Relaxed structures from a DFT study of Bi on Cd's site in CdS (F-43m)

They can include metastable forms and reference structures, such as a clean host or a free molecule. Learned potentials proposed many of the starting structures, and made any amorphous part.

A periodic cell (BiCd26S27, charge +1), relaxed in r2SCAN:
54
Lattice="-8.8163 0 8.8163 0 8.8163 8.8163 -8.8163 8.8163 0" pbc="T T T"
Cd -2.97 2.993 0.046
Cd -5.883 2.98 2.921
Cd -3.007 0.064 3.004
Cd -0.044 3.003 2.976
Cd -8.796 5.841 2.984
S -4.409 4.422 4.405
S -7.352 7.365 4.397
S -10.282 10.299 4.415
Cd -5.8 0.063 5.799
Cd -8.751 2.987 5.837
Cd -2.96 8.793 5.839
Cd -2.926 2.978 5.875
Cd -11.725 5.896 5.876
Cd -5.873 5.911 5.863
Cd -8.812 8.838 5.882
S -7.342 4.438 7.343
S -10.276 7.359 7.338
S -4.407 7.361 7.349
S -13.202 10.296 7.336
S -7.341 10.296 7.338
S -10.267 13.245 7.347
Cd -5.828 2.999 8.753
Cd -14.628 5.841 8.81
Cd -2.992 5.838 8.787
Cd -8.815 5.916 8.812
Cd -11.736 8.832 8.805
Cd -5.888 8.839 8.808
Cd -8.81 11.759 8.806
Bi -8.798 17.56 8.827
S -10.282 4.436 10.282
S -13.219 7.359 10.265
S -7.338 7.357 10.276
S -10.272 10.288 10.272
S -4.418 10.298 10.283
S -16.105 10.375 10.326
S -13.225 13.209 10.298
S -7.35 13.249 10.262
S -10.426 16.074 10.415
Cd -5.876 5.899 11.727
Cd -8.808 8.83 11.733
Cd -11.731 11.753 11.736
Cd -11.766 5.902 11.756
Cd -14.652 8.805 11.778
S -10.27 7.356 13.211
S -13.207 10.293 13.218
S -7.336 10.294 13.2
S -16.129 13.216 13.203
S -10.288 13.204 13.233
S -13.216 16.134 13.22
Cd -8.824 5.84 14.623
Cd -14.688 11.754 14.689
S -16.029 16.083 16.018
S -10.308 10.345 16.126
S -13.194 13.21 16.133

A periodic cell (BiCd26S27, charge +2, atomic moments summing to 0.7 μB), relaxed in r2SCAN with forces of up to 0.19 eV/Å left:
54
Lattice="-8.8163 0 8.8163 0 8.8163 8.8163 -8.8163 8.8163 0" pbc="T T T"
Cd -5.834 5.833 0.05
Cd -3.008 3.011 0.065
Cd -5.891 2.963 2.935
Cd -2.961 5.894 2.933
Cd -3.016 0.081 3.011
Cd -0.075 3.026 2.997
Cd -8.776 5.832 2.998
Cd -5.83 8.774 2.992
S -4.417 4.415 4.402
S -7.366 7.364 4.41
S -10.285 10.293 4.416
Cd -5.816 0.083 5.805
Cd -8.749 3.014 5.813
Cd -0.071 5.834 5.812
Cd -3.005 8.767 5.824
Cd -2.949 2.968 5.871
Cd -11.744 5.904 5.898
Cd -5.881 5.895 5.863
Cd -8.827 8.836 5.899
Cd -5.907 11.752 5.896
S -10.292 7.357 7.347
S -13.221 10.29 7.35
S -7.356 4.428 7.352
S -4.427 7.36 7.354
S -7.36 10.291 7.351
S -10.289 13.231 7.355
Cd -5.815 3.023 8.749
Bi -8.822 0.017 8.823
Cd -3.013 5.834 8.76
Cd -8.821 5.923 8.811
Cd -11.744 8.831 8.81
Cd -5.914 8.831 8.816
Cd -8.836 11.745 8.815
S -10.288 4.431 10.274
S -13.234 7.362 10.27
S -7.353 7.353 10.287
S -16.136 10.336 10.317
S -10.298 10.288 10.284
S -4.428 10.285 10.279
S -13.227 13.228 10.315
S -7.37 13.227 10.273
S -10.331 16.141 10.32
Cd -5.899 5.911 11.742
Cd -8.831 8.827 11.725
Cd -11.749 11.746 11.742
S -10.293 7.359 13.214
S -13.234 10.309 13.231
S -7.364 10.281 13.209
S -16.147 13.231 13.228
S -10.317 13.222 13.227
S -13.228 16.142 13.23
S -10.318 10.322 16.133
S -13.234 13.226 16.143
S -16.141 16.145 16.124

A periodic cell (BiCd63S64, charge +1), relaxed in r2SCAN:
128
Lattice="-11.755 0 11.755 0 11.755 11.755 -11.755 11.755 0" pbc="T T T"
Cd -2.988 2.987 0.046
Cd -5.867 5.867 0.009
Cd -8.749 8.751 0.011
Cd -5.894 2.956 2.949
Cd -8.816 5.881 2.939
Cd -2.95 5.895 2.949
Cd -5.873 8.816 2.941
Cd -3.019 0.038 3.019
Cd -0.042 2.994 2.994
Cd -11.739 8.752 3.004
Cd -8.767 11.724 2.985
S -4.411 4.412 4.41
S -7.35 7.351 4.405
S -10.295 10.287 4.408
S -13.229 13.225 4.419
Cd -5.878 0.013 5.878
Cd -8.807 2.955 5.862
Cd -2.949 2.956 5.892
Cd -11.745 5.867 5.888
Cd -5.88 5.887 5.878
Cd -0.009 5.87 5.87
Cd -14.694 8.81 5.893
Cd -8.814 8.817 5.882
Cd -2.945 8.815 5.87
Cd -5.874 11.747 5.88
Cd -11.758 11.757 5.895
Cd -8.816 14.688 5.888
S -7.347 4.411 7.347
S -10.287 7.349 7.346
S -4.407 7.35 7.349
S -13.226 10.283 7.348
S -7.349 10.286 7.348
S -16.162 13.224 7.348
S -10.288 13.221 7.35
S -13.223 16.165 7.351
Cd -8.738 0.037 8.738
Cd -0.017 8.75 8.747
Cd -11.708 2.985 8.769
Cd -5.863 2.955 8.806
Cd -14.688 5.881 8.821
Cd -8.808 5.895 8.807
Cd -2.941 5.879 8.813
Cd -17.614 8.811 8.813
Cd -11.754 8.821 8.819
Cd -5.886 8.815 8.811
Cd -2.981 11.716 8.773
Cd -14.691 11.759 8.818
Cd -8.821 11.754 8.82
Cd -11.758 14.693 8.819
Cd -5.885 14.686 8.819
Cd -8.812 17.611 8.813
S -10.285 4.419 10.287
S -13.225 7.347 10.286
S -7.346 7.348 10.288
S -16.16 10.283 10.283
S -10.286 10.283 10.287
S -4.412 10.285 10.295
S -19.09 13.224 10.281
S -13.223 13.222 10.286
S -7.35 13.221 10.289
S -16.158 16.165 10.286
S -10.286 16.16 10.286
S -13.219 19.107 10.289
Cd -8.761 2.993 11.712
Cd -5.885 5.87 11.746
Cd -3.007 8.749 11.735
Cd -11.755 5.901 11.757
Cd -14.691 8.821 11.756
Cd -8.819 8.82 11.755
Cd -17.613 11.756 11.751
Cd -11.755 11.756 11.755
Cd -5.897 11.756 11.759
Cd -14.69 14.693 11.752
Cd -8.82 14.692 11.757
Cd -11.755 17.62 11.753
Bi -11.746 23.451 11.766
S -13.224 4.419 13.227
S -16.164 7.349 13.223
S -10.283 7.347 13.227
S -19.101 10.286 13.214
S -13.222 10.283 13.224
S -7.348 10.282 13.228
S -16.159 13.221 13.221
S -10.285 13.221 13.224
S -4.421 13.224 13.231
S -19.094 16.163 13.236
S -13.222 16.16 13.222
S -7.352 16.165 13.223
S -16.185 19.072 13.243
S -10.29 19.109 13.217
S -21.979 13.298 13.287
S -13.344 21.946 13.339
Cd -8.817 5.884 14.692
Cd -11.756 8.82 14.692
Cd -5.892 8.811 14.696
Cd -14.69 11.754 14.689
Cd -8.818 11.758 14.692
Cd -17.621 14.688 14.693
Cd -11.752 14.692 14.689
Cd -14.695 17.613 14.696
S -13.222 7.348 16.165
S -16.162 10.286 16.16
S -10.282 10.281 16.162
S -19.092 13.226 16.172
S -13.22 13.22 16.159
S -7.348 13.223 16.163
S -22.028 16.163 16.171
S -16.162 16.15 16.168
S -10.286 16.165 16.157
S -19.099 19.087 16.165
S -13.239 19.071 16.188
S -16.185 22.016 16.188
Cd -8.813 8.812 17.617
Cd -11.751 11.755 17.613
Cd -14.689 14.686 17.625
Cd -17.63 17.625 17.633
S -13.215 10.284 19.098
S -16.164 13.224 19.099
S -10.28 13.222 19.09
S -19.095 16.15 19.1
S -13.23 16.157 19.101
S -22.021 19.072 19.079
S -16.159 19.085 19.104
S -19.078 22.016 19.081
S -21.928 21.948 21.924
S -13.273 13.279 21.994
S -16.164 16.158 22.033
S -19.075 19.071 22.022

A periodic cell (BiCd63S64, charge +2, atomic moments summing to 0.7 μB), relaxed in r2SCAN:
128
Lattice="-11.755 0 11.755 0 11.755 11.755 -11.755 11.755 0" pbc="T T T"
Cd -5.872 5.872 0.007
Cd -3.005 3.004 0.062
Cd -8.741 8.74 0.051
Cd -8.808 5.869 2.948
Cd -5.865 8.81 2.948
Cd -3.022 0.057 3.02
Cd -5.896 2.955 2.951
Cd -0.066 3.009 3.01
Cd -2.953 5.899 2.951
Cd -11.708 8.742 3.014
Cd -8.753 11.699 3.005
S -4.409 4.409 4.407
S -7.351 7.352 4.405
S -10.297 10.29 4.417
S -13.228 13.22 4.421
Cd -5.879 0.006 5.878
Cd -8.802 2.955 5.858
Cd -2.956 2.957 5.897
Cd -11.748 5.873 5.882
Cd -5.88 5.885 5.877
Cd -0.008 5.875 5.875
Cd -14.694 8.815 5.9
Cd -8.81 8.811 5.89
Cd -2.949 8.809 5.863
Cd -5.877 11.748 5.879
Cd -11.761 11.758 5.912
Cd -8.821 14.688 5.896
S -7.349 4.409 7.348
S -10.293 7.347 7.346
S -4.407 7.351 7.35
S -7.35 10.29 7.348
S -16.166 13.218 7.347
S -13.221 16.164 7.349
S -13.229 10.283 7.352
S -10.288 13.223 7.353
Cd -8.735 0.055 8.736
Cd -11.688 3.005 8.748
Cd -0.051 8.74 8.741
Cd -5.862 2.955 8.804
Cd -14.688 5.89 8.821
Cd -8.805 5.899 8.803
Cd -2.951 5.868 8.807
Cd -17.61 8.814 8.818
Cd -11.754 8.824 8.821
Cd -5.894 8.809 8.806
Cd -3.002 11.695 8.753
Cd -14.691 11.761 8.821
Cd -8.825 11.753 8.822
Cd -11.762 14.691 8.822
Cd -5.895 14.687 8.82
Cd -8.817 17.608 8.818
S -10.289 4.421 10.291
S -13.227 7.35 10.284
S -7.347 7.347 10.293
S -16.16 10.282 10.284
S -10.288 10.284 10.288
S -4.419 10.289 10.294
S -19.091 13.219 10.288
S -13.225 13.221 10.287
S -7.354 13.223 10.286
S -16.163 16.163 10.292
S -10.287 16.156 10.286
S -13.22 19.094 10.291
Cd -8.748 3.008 11.694
Cd -5.883 5.875 11.749
Cd -3.018 8.741 11.704
Cd -11.756 5.916 11.755
Cd -14.69 8.823 11.758
Cd -8.822 8.823 11.752
Cd -17.599 11.757 11.752
Cd -11.756 11.757 11.755
Cd -5.915 11.757 11.758
Cd -14.689 14.691 11.75
Cd -8.823 14.691 11.76
Cd -11.757 17.602 11.755
Bi -11.752 23.49 11.759
S -13.221 4.42 13.22
S -16.165 7.347 13.218
S -10.284 7.349 13.227
S -19.094 10.29 13.217
S -13.223 10.283 13.223
S -7.352 10.281 13.228
S -16.158 13.222 13.225
S -10.287 13.22 13.224
S -4.421 13.219 13.223
S -19.099 16.159 13.242
S -13.225 16.156 13.225
S -7.35 16.163 13.219
S -16.172 19.087 13.244
S -10.293 19.095 13.219
S -21.997 13.272 13.272
S -13.288 21.982 13.286
Cd -8.821 5.892 14.691
Cd -11.759 8.822 14.689
Cd -5.901 8.815 14.693
Cd -14.688 11.752 14.688
Cd -8.821 11.76 14.69
Cd -17.615 14.688 14.692
Cd -11.751 14.69 14.688
Cd -14.694 17.608 14.694
S -13.218 7.346 16.164
S -16.162 10.29 16.163
S -10.282 10.28 16.159
S -19.099 13.233 16.168
S -13.223 13.222 16.158
S -7.346 13.217 16.163
S -22.027 16.159 16.167
S -16.164 16.154 16.168
S -10.291 16.163 16.162
S -19.1 19.089 16.166
S -13.244 19.087 16.173
S -16.172 22.015 16.172
Cd -8.817 8.815 17.611
Cd -11.752 11.755 17.597
Cd -14.689 14.687 17.617
Cd -17.632 17.627 17.633
S -13.215 10.288 19.093
S -16.163 13.232 19.102
S -10.284 13.217 19.089
S -19.099 16.155 19.101
S -13.237 16.157 19.102
S -22.021 19.087 19.095
S -16.163 19.088 19.102
S -19.093 22.014 19.095
S -13.263 13.265 21.999
S -16.164 16.157 22.026
S -19.093 19.086 22.023
S -21.98 21.981 21.981

A periodic cell (BiCd26S27, charge +2, net moment 1 μB), relaxed in HSE06:
54
Lattice="-8.8163 0 8.8163 0 8.8163 8.8163 -8.8163 8.8163 0" pbc="T T T"
Cd -2.996 3.018 0.072
Cd -5.796 5.82 0.053
Cd -5.866 2.973 2.933
Cd -3.016 0.087 3.012
Cd -0.077 3.024 3.001
Cd -8.751 5.822 3.001
Cd -5.811 8.761 2.99
S -4.403 4.429 4.399
S -7.353 7.364 4.41
S -10.282 10.293 4.416
Cd -5.787 0.084 5.788
Cd -8.722 3.018 5.801
Cd -0.054 5.82 5.796
Cd -2.988 8.755 5.81
Cd -2.942 2.974 5.865
Cd -11.729 5.9 5.886
Cd -5.869 5.902 5.861
Cd -8.817 8.838 5.894
Cd -5.884 11.746 5.884
S -7.342 4.434 7.344
S -10.279 7.355 7.338
S -4.413 7.362 7.349
S -13.203 10.291 7.339
S -7.345 10.291 7.342
S -10.273 13.225 7.344
Cd -5.801 3.023 8.729
Cd -3.008 5.82 8.744
Cd -8.809 5.926 8.807
Cd -11.722 8.837 8.801
Cd -5.899 8.837 8.811
Cd -8.81 11.751 8.807
Bi -8.803 17.609 8.814
S -10.274 4.436 10.273
S -13.205 7.363 10.266
S -7.336 7.353 10.279
S -16.13 10.327 10.306
S -10.271 10.288 10.273
S -4.416 10.291 10.277
S -13.215 13.219 10.3
S -7.346 13.226 10.271
S -10.332 16.128 10.329
Cd -5.886 5.901 11.729
Cd -8.803 8.834 11.719
Cd -11.729 11.744 11.731
Cd -11.756 5.9 11.75
S -10.265 7.359 13.203
S -13.213 10.297 13.218
S -7.335 10.288 13.2
S -16.135 13.22 13.215
S -10.294 13.217 13.221
S -13.214 16.135 13.218
S -10.296 10.317 16.135
S -13.212 13.219 16.137
S -16.103 16.127 16.105

A periodic cell (BiCd26S27, charge +1), relaxed in HSE06:
54
Lattice="-8.8163 0 8.8163 0 8.8163 8.8163 -8.8163 8.8163 0" pbc="T T T"
Cd -2.968 2.992 0.046
Cd -5.88 2.982 2.923
Cd -3.006 0.064 3.002
Cd -0.044 3.002 2.973
Cd -8.8 5.843 2.985
S -4.406 4.427 4.401
S -7.351 7.363 4.395
S -10.284 10.301 4.412
Cd -5.799 0.063 5.796
Cd -8.754 2.988 5.837
Cd -2.959 8.795 5.842
Cd -2.93 2.98 5.872
Cd -11.731 5.892 5.878
Cd -5.872 5.91 5.862
Cd -8.813 8.838 5.879
S -7.34 4.434 7.34
S -10.277 7.357 7.338
S -4.404 7.359 7.348
S -13.204 10.299 7.334
S -7.341 10.295 7.34
S -10.271 13.248 7.345
Cd -5.828 3 8.756
Cd -14.629 5.842 8.812
Cd -2.993 5.84 8.79
Cd -8.812 5.913 8.81
Cd -11.737 8.835 8.804
Cd -5.885 8.838 8.809
Cd -8.81 11.766 8.805
Bi -8.796 17.561 8.825
S -10.28 4.434 10.28
S -13.221 7.36 10.266
S -7.337 7.355 10.278
S -10.272 10.291 10.271
S -4.417 10.3 10.283
S -16.115 10.366 10.318
S -13.225 13.208 10.297
S -7.349 13.252 10.265
S -10.416 16.084 10.405
Cd -5.878 5.894 11.732
Cd -8.807 8.833 11.734
Cd -11.737 11.752 11.74
Cd -11.762 5.906 11.751
Cd -14.653 8.807 11.777
S -10.27 7.357 13.214
S -13.208 10.288 13.22
S -7.335 10.297 13.201
S -16.133 13.211 13.205
S -10.289 13.203 13.233
S -13.215 16.133 13.219
Cd -8.824 5.84 14.623
Cd -14.688 11.753 14.689
S -16.031 16.087 16.022
S -10.3 10.335 16.137
S -13.197 13.206 16.138

A periodic cell (BiCd26S27, net moment 1 μB), relaxed in HSE06:
54
Lattice="-8.8163 0 8.8163 0 8.8163 8.8163 -8.8163 8.8163 0" pbc="T T T"
Bi -8.447 8.341 0.352
Cd -5.892 3.002 2.912
Cd -3.037 0.09 2.973
Cd -8.822 5.839 2.997
S -4.413 4.449 4.39
S -7.365 7.38 4.392
S -10.302 10.315 4.399
Cd -5.826 0.089 5.768
Cd -2.939 2.998 5.862
Cd -5.883 5.935 5.852
Cd -8.829 8.851 5.868
S -7.358 4.453 7.309
S -10.292 7.365 7.323
S -4.414 7.384 7.326
S -13.216 10.315 7.316
S -7.353 10.305 7.33
S -10.282 13.266 7.335
Cd -5.866 3.017 8.735
Cd -14.613 5.836 8.793
Cd -8.817 5.918 8.798
Cd -3.026 5.863 8.777
Cd -11.746 8.849 8.787
Cd -5.882 8.85 8.806
Cd -8.82 11.779 8.796
S -10.306 4.456 10.259
S -13.221 7.378 10.252
S -7.343 7.365 10.273
S -10.283 10.302 10.262
S -4.429 10.337 10.261
S -13.244 13.205 10.286
S -7.361 13.261 10.253
S -16.064 10.438 10.368
S -10.522 16.01 10.485
Cd -11.764 5.934 11.739
Cd -5.885 5.89 11.732
Cd -8.809 8.848 11.735
Cd -11.755 11.763 11.747
Cd -8.882 3.017 11.75
Cd -14.653 8.836 11.777
S -10.287 7.383 13.204
S -13.191 10.283 13.239
S -7.355 10.334 13.191
S -16.148 13.205 13.19
S -10.294 13.188 13.248
S -13.23 16.148 13.204
Cd -8.837 5.863 14.596
Cd -11.689 8.887 14.743
Cd -8.851 11.734 14.736
Cd -14.682 11.764 14.674
Cd -11.753 14.706 14.674
S -15.946 16.009 15.917
S -13.18 13.188 16.135
S -10.206 10.249 16.229
Cd -11.697 11.736 17.584

A periodic cell (BiCd26S27, charge +2, net moment 1 μB), relaxed in DD-RSH-CAM with forces of up to 0.11 eV/Å left:
54
Lattice="-8.8163 0 8.8163 0 8.8163 8.8163 -8.8163 8.8163 0" pbc="T T T"
Cd -2.993 3.015 0.069
Cd -5.798 5.822 0.051
Cd -5.867 2.972 2.932
Cd -3.014 0.085 3.01
Cd -0.074 3.021 2.998
Cd -8.753 5.824 2.999
Cd -5.813 8.763 2.987
S -4.403 4.429 4.399
S -7.353 7.365 4.409
S -10.282 10.293 4.415
Cd -5.789 0.082 5.79
Cd -8.724 3.015 5.804
Cd -0.052 5.822 5.799
Cd -2.985 8.757 5.812
Cd -2.941 2.973 5.866
Cd -11.729 5.898 5.886
Cd -5.869 5.902 5.862
Cd -8.817 8.838 5.894
Cd -5.883 11.746 5.883
S -7.343 4.434 7.344
S -10.279 7.355 7.338
S -4.412 7.363 7.349
S -13.205 10.291 7.34
S -7.344 10.292 7.342
S -10.273 13.228 7.345
Cd -5.804 3.02 8.732
Cd -3.006 5.822 8.746
Cd -8.809 5.925 8.807
Cd -11.722 8.836 8.801
Cd -5.899 8.836 8.811
Cd -8.81 11.751 8.807
Bi -8.803 17.607 8.814
S -10.273 4.435 10.272
S -13.207 7.364 10.265
S -7.336 7.353 10.279
S -16.143 10.314 10.292
S -10.272 10.288 10.273
S -4.415 10.291 10.276
S -13.216 13.219 10.3
S -7.346 13.229 10.271
S -10.32 16.142 10.316
Cd -11.755 5.901 11.749
Cd -5.886 5.899 11.73
Cd -8.803 8.833 11.719
Cd -11.729 11.744 11.732
S -10.264 7.361 13.204
S -13.213 10.296 13.218
S -7.336 10.288 13.201
S -16.135 13.22 13.215
S -10.293 13.218 13.221
S -13.214 16.136 13.218
S -10.282 10.304 16.149
S -13.212 13.219 16.138
S -16.115 16.141 16.117

A periodic cell (BiCd26S27, charge +1), relaxed in DD-RSH-CAM:
54
Lattice="-8.8163 0 8.8163 0 8.8163 8.8163 -8.8163 8.8163 0" pbc="T T T"
Cd -2.966 2.99 0.045
Cd -5.881 2.982 2.923
Cd -3.008 0.064 3.003
Cd -0.043 3.001 2.972
Cd -8.801 5.843 2.985
S -4.406 4.427 4.402
S -7.351 7.364 4.394
S -10.283 10.301 4.412
Cd -5.798 0.063 5.795
Cd -8.755 2.987 5.838
Cd -2.957 8.796 5.843
Cd -2.929 2.98 5.873
Cd -11.731 5.891 5.878
Cd -5.872 5.91 5.862
Cd -8.813 8.838 5.879
S -7.34 4.435 7.34
S -10.277 7.358 7.338
S -4.404 7.36 7.347
S -13.204 10.299 7.335
S -7.341 10.296 7.34
S -10.27 13.25 7.345
Cd -5.829 2.999 8.757
Cd -14.628 5.842 8.811
Cd -2.994 5.84 8.791
Cd -8.812 5.912 8.81
Cd -11.737 8.834 8.804
Cd -5.884 8.837 8.809
Cd -8.81 11.766 8.805
Bi -8.795 17.555 8.827
S -10.281 4.435 10.28
S -13.222 7.361 10.266
S -7.337 7.356 10.278
S -10.272 10.291 10.271
S -4.417 10.3 10.283
S -16.121 10.363 10.312
S -13.226 13.208 10.298
S -7.349 13.254 10.265
S -10.417 16.088 10.404
Cd -5.878 5.894 11.733
Cd -8.807 8.832 11.734
Cd -11.737 11.751 11.74
Cd -11.762 5.906 11.751
Cd -14.655 8.808 11.776
S -10.271 7.358 13.214
S -13.208 10.288 13.22
S -7.335 10.297 13.201
S -16.133 13.211 13.204
S -10.289 13.203 13.234
S -13.215 16.132 13.219
Cd -8.822 5.84 14.623
Cd -14.687 11.753 14.689
S -16.032 16.092 16.023
S -10.293 10.329 16.144
S -13.196 13.205 16.138

A periodic cell (BiCd26S27, net moment 1 μB), relaxed in DD-RSH-CAM:
54
Lattice="-8.8163 0 8.8163 0 8.8163 8.8163 -8.8163 8.8163 0" pbc="T T T"
Bi -8.449 8.34 0.35
Cd -5.892 3.002 2.911
Cd -3.035 0.089 2.972
Cd -8.822 5.839 2.997
S -4.413 4.449 4.39
S -7.366 7.382 4.391
S -10.301 10.316 4.399
Cd -5.828 0.089 5.769
Cd -2.938 2.998 5.863
Cd -5.883 5.935 5.851
Cd -8.829 8.851 5.868
S -7.359 4.454 7.308
S -10.292 7.366 7.323
S -4.414 7.386 7.325
S -13.217 10.315 7.317
S -7.353 10.305 7.33
S -10.282 13.268 7.336
Cd -5.869 3.014 8.736
Cd -14.614 5.836 8.793
Cd -8.817 5.917 8.798
Cd -3.025 5.865 8.779
Cd -11.746 8.849 8.787
Cd -5.882 8.849 8.806
Cd -8.82 11.779 8.795
S -10.307 4.457 10.258
S -13.222 7.379 10.251
S -7.343 7.365 10.273
S -10.283 10.302 10.262
S -4.429 10.338 10.26
S -13.245 13.205 10.285
S -7.362 13.263 10.252
S -16.073 10.428 10.359
S -10.514 16.017 10.479
Cd -8.881 3.014 11.748
Cd -11.765 5.934 11.738
Cd -5.885 5.89 11.732
Cd -8.809 8.847 11.735
Cd -11.755 11.763 11.747
Cd -14.654 8.836 11.776
S -10.288 7.384 13.205
S -13.19 10.282 13.24
S -7.356 10.336 13.19
S -16.15 13.205 13.189
S -10.293 13.187 13.249
S -13.23 16.149 13.204
Cd -8.836 5.865 14.597
Cd -11.687 8.887 14.745
Cd -8.851 11.731 14.738
Cd -14.681 11.764 14.674
Cd -11.754 14.705 14.673
S -15.952 16.017 15.925
S -13.179 13.188 16.136
S -10.197 10.24 16.238
Cd -11.695 11.734 17.584
